Computed values

* B2NP [P-6m2]: MACE-MPA-0+D3(BJ) (machine-learned potential) volume 11.3 Å³ per atom
* BNiO3Rb [P212121]: PBE+U volume 14.3 Å³ per atom
* α-CsI3Pb: DFT-PBEsol energy of formation -1.16 eV per atom [measured: CsI3Pb (Pnma): formation enthalpy -538.9 kJ/mol (solution calorimetry in DMSO)]
* Cu3Ni3Sn2 [R-3m]: AM05 (remark: doubtful: it includes the strain energy of another functional's geometry) energy of formation -0.10 eV per atom